HSE predicts that a neutral O interstitial in CdO [P42/mnm] (32-atom cell) has a computed widest band gap in the vicinity of the Fermi level of 1.362 eV and a computed energy separation between the highest filled and lowest empty states of 1.362 eV. Experiment gives undoped CdO (Fm-3m) an optical gap of 2.5 eV.
r²SCAN predicts that SrLi [Pm-3m] (remark: doubtful: it includes the strain energy of another functional's geometry) has an enthalpy of mixing ΔH_mix with respect to pure Im-3m strontium and Im-3m lithium of 0.170 meV atom⁻¹.
GGA-PBE predicts that N substituting for O (next to 1 Fe) in Sr2FeO3F [P4/nmm] (16.7% N) has a unit cell dimension a of 3.878 Å, an avg. dopant–NN distance of 1.739 Å and a volume change per atom of -0.278 %.
PBE+D3(BJ) gives Li8Se3S [Pm-3m, No. 221] a harmonic average of the effective mass of holes over crystal directions of 0.601 m_0.
GGA-PBEsol predicts that the (010) surface of Ge3Si6C [Cm] (7.5 Å film) has an average nearest-neighbor distance of 2.195 Å, a film thickness (nucleus to nucleus) of 6.369 Å and a shortest interatomic distance d_min of 1.904 Å.
SevenNet-l3i5 (machine-learned potential) predicts that the (100) surface of stishovite (SiO2) [P42/mnm] (6.3 Å film) has a surface formation energy of 1.05 J/m². Measurements on SiO2 (amorphous) find a mean surface energy of 0.259 J/m² (296 K, surface enthalpy, dried precipitated silica gel, heat of solution calorimetry).
AM05 gives a (11-20)-oriented CrLiSSe surface [R3m, No. 160] (d_slab = 3.6 Å) a highest spin moment of any atom of 2.612 μ_B.
GGA-PBE predicts that a neutral W monovacancy (site 3 of 3) in MoW3O12 [P4mm, No. 99] (32-atom supercell) has an average outward relaxation of the first-neighbor shell around the defect of 0.067 Å and a largest displacement of a host atom of 0.246 Å.
LDA predicts that a Cd substitutional on Al in Al2SrSi2 [P-3m1, No. 164] (substituted fraction x = 1/12) has an electronic density of states near the Fermi level (within about 0.4 eV) of 0.187 states/eV per atom.
GGA-PBE gives a (001)-oriented TaZr2C3 surface [I4/mmm, No. 139] (d_slab = 20.6 Å) an electronic density of states near the Fermi level (within about 0.2 eV) of 0.224 states/eV per atom.
MEAM (force field) predicts that PtCo5 [P2/m, No. 10] has a lowest Γ-point phonon frequency excluding acoustic modes (imaginary reported as negative) of 103.2 cm-1.
r2SCAN+D3(BJ) gives a (11-20)-oriented SnNaN surface [P63mc, No. 186] (d_slab = 5.0 Å) a computed smallest direct gap of 0.648 eV.
GGA-PBEsol predicts that zinc-blende ZnS has a volume per atom of 19.2 Å³ per atom. When it is measured, the volume is 19.09 Å³/atom (diffraction).
LDA gives a Rb substitutional on Cs in CuCs2F6 [Fm-3m, No. 225] (12.5% Rb-doped) (remark: doubtful: the average over energy may be far from the value at the Fermi level itself, and can even change the other way) an electronic density of states near the Fermi level (within about 0.4 eV) of 0.490 states/eV per atom.
LDA gives LaNi2Si [R-3m] an electronic density of states near the Fermi level (within about 0.2 eV) of 0.719 states/eV per atom and an avg. Fermi velocity vF of 4.204 10⁵ m/s.
r²SCAN gives a neutral Zn-on-As antisite defect (next to 1 Sn and 3 Zn) in SnZnAs2 [R3m, No. 160] (28-atom supercell, referenced to the pure elements) a formation enthalpy of 2.22 eV.